We ran LAK on tetradymite-type Sb$_{2}$SeTe$_{2}$ and found that its calculated band gap is 0.0 eV. In experiments on Sb2SeTe2 (R-3m), the band gap is 0.34 eV (296 K, optical transmission).